First-principles data

At the DFT (r2SCAN) level, Cu3Au-type ScPt₃ shows a mean density of states in a window of roughly ±0.2 eV centred on EF of 0.679 states/eV per atom, an average electron speed at the Fermi level of 4.036 10⁵ m/s, an isotropic shear modulus μ (Hill approximation) of 100.9 GPa, a modulus of elasticity (Hill average) of 262.5 GPa, a single-crystal elastic constant C11 of 319.5 GPa and a single-crystal elastic constant C12 of 169.9 GPa.
According to DFT-PBE, LiNbO3-type LiTaO₃ ((0001) plane strained biaxially by +2.4%) has an atomic volume of 11.2 Å³ per atom. Experimentally, unstrained LiTaO3 (R3c) has a volume of 10.56 Å³/atom (diffraction).
According to WC, a sheet of WMoSe4 (+2.25% uniaxial strain in its plane, at right angles to a shortest lattice vector) has an E_vac − E_CBM of 3.91 eV.
According to DFT-PBE, SrMgCuAs₂ (P3m1) (in the unit cell of SrMgCuSb₂) has a mean density of states in a window of roughly ±0.2 eV centred on EF of 0.585 states/eV per atom.
At the DFT (r2SCAN) level, LaPd₂In (P6₃/mmc) (at 4 GPa) shows a volumetric strain of -4.008 %.
According to PET-OMAD-S (machine-learned potential), a freestanding sheet of W₂Se₃S (biaxial strain ε∥ = +1.2%) has a total energy per atom referenced to zero strain of 4.333 meV atom⁻¹ and an average in-plane stress (tensile positive) of 1.848 N/m.
At the PW91 level, CuInO₂ (P4mm) shows a mean density of states in a window of roughly ±0.2 eV centred on EF of 0.372 states/eV per atom.
At the DFT (r2SCAN) level, TiWSi₄ (F222) shows a mean density of states in a window of roughly ±0.2 eV centred on EF of 0.290 states/eV per atom.